Q: What does DFT-r2SCAN give for IrRh$_2$Al$_8$ in P1?
A: The a is 4.199 Å, the length of lattice vector b is 5.019 Å and the lattice constant c is 8.670 Å.

Task: estimate the optB86b-vdW result for As substituting for Sb (next to 1 Ga and 3 In) in In3Ga2AlSb6 in Pm (1 in 12).
Answer: computed E$_{LUMO}$ − E$_{HOMO}$ 0.041 eV

Q: What does DFT-HSE06 give for Li$_5$AgO$_4$ in C2/m?
A: The median optical transition energy E$_{med}$ is 6.440 eV.

Task: estimate the MACE-MPA-0 (machine-learned potential) result for Ti$_4$TaRu in C2/m.
Answer: E$_{form}$ -0.24 eV per atom

Q: What does SevenNet-l3i5 (machine-learned potential) give for the neutral $\mathrm{V_{Se}}$ defect in BaAl$_2$Se$_2$Te$_2$ in Cccm (28-atom cell, from the pure elements) (remark: doubtful)?
A: The E$_f$ is 3.20 eV.

Q: What does DFT-PBEsol give for ordered CaAl$_{0.5}$Ga$_{3.5}$ in C222?
A: The E$_{form}$ is -0.38 eV per atom.

Task: estimate the AM05 result for L12 FePd3 in Pm-3m.
Answer: net magnetization 1.05 μ_B/atom
When it is measured, the saturation moment per atom is 1.09 μB (experimental moment per formula unit).

Q: What does rMS-RPBEl give for the neutral $\mathrm{V_{Hf}}$ defect in a sheet of Hf$_2$TaSe$_6$ (27-atom cell) (remark: doubtful)?
A: The vacuum work function is 5.60 eV.

Task: estimate the PET-OMat-S (machine-learned potential) result for VPt$_7$ in I4/mmm.
Answer: C44 93.69 GPa, Poisson's ratio from the Hill-averaged bulk and shear moduli 0.364, longitudinal sound speed in the polycrystalline material 4.159 km/s, polycrystalline shear wave velocity 1.921 km/s and θ$_D$ from the mean sound velocity 259.6 K

Q: What does DFT-r2SCAN give for selenium-site arsenic in BeAg2GeSe4 in I-4 (1 out of 16)?
A: The computed max. energy gap near E$_F$ is 0.688 eV and the computed E$_{LUMO}$ − E$_{HOMO}$ is 0.247 eV.

Q: What does mBEEF give for the neutral $\mathrm{V_{Sr}}$ defect in SrMgRh$_4$ in F-43m (24-atom cell, from the pure elements) (remark: doubtful: it includes the strain energy of another functional's geometry)?
A: The E$_f$ is 2.23 eV.

Task: estimate the DFT-r2SCAN result for the (100) surface of BaAgVTe3 in P21/m (7.8 Å film).
Answer: maximum site-projected spin moment 2.315 μB

Q: What does DFT (LDA) give for Co$_2$Cu$_5$Al in Pmm2 (remark: doubtful: it includes the strain energy of another functional's geometry)?
A: The E$_{form}$ is 0.03 eV per atom.

Task: estimate the PET-OMat-S (machine-learned potential) result for Co2Hf3Ge4 in C2/m.
Answer: bulk elastic modulus 142 GPa

Task: estimate the vdW-DF result for a neutral In vacancy (site 3 of 5) in In5GaP4Sb2 in P3m1 (36-atom cell, from the pure elements) (remark: doubtful: it includes the strain energy of another functional's geometry).
Answer: E$_f$ -0.17 eV

Task: estimate the SG4 result for Pt$_4$MgGa$_5$ in Cm.
Answer: average DOS within approximately ±0.4 eV of the Fermi level 0.268 states/eV per atom

Task: estimate the PBEsol+DMFT result for a sheet of 2H-VSe2 in P63/mmc (3 layers).
Answer: highest long-lived on-site d-electron moment in the paramagnetic (PM) phase 0.666 μB, max. d-shell μ$_{inst}$ 1.892 μB and quasiparticle mass enhancement 1/Z 1.717

Q: What does DFT-r2SCAN give for a (11-20)-oriented surface of AlB2-type UB$_2$ (10.7 Å film)?
A: The surface formation energy is 3.09 J/m².

Task: estimate the r2SCAN+D3(BJ)-ATM result for a nanosheet of ordered Hf$_{0.6}$Zr$_{0.4}$Se$_2$ in C2/m (1 layer).
Answer: ionization potential 5.89 eV

Task: estimate the DFT-PBEsol result for In$_2$MnTeO$_8$ in Cmmm.
Answer: θ$_D$ from the mean sound velocity 495.9 K

Task: estimate the PET-OMAD-S (machine-learned potential) result for CsCl-type RhZn.
Answer: V/N 13.1 A^3/atom

Q: What does DFT-PBEsol give for In$_5$Ge in Cmmm?
A: The E$_{form}$ is 0.06 eV per atom.

Task: estimate the r2SCAN+rVV10 result for Pb substituting for Bi in BiNiF6 in R-3 (1 in 4).
Answer: average DOS within approximately ±0.4 eV of the Fermi level 0.195 states/eV per atom, degree of spin polarisation around E$_F$ 65.51 % and maximum site-projected spin moment 1.211 μB

Q: What does HSEsol give for a (10-11)-oriented surface of Ag$_4$In in R-3m (7.7 Å film)?
A: The vacuum work function is 4.07 eV.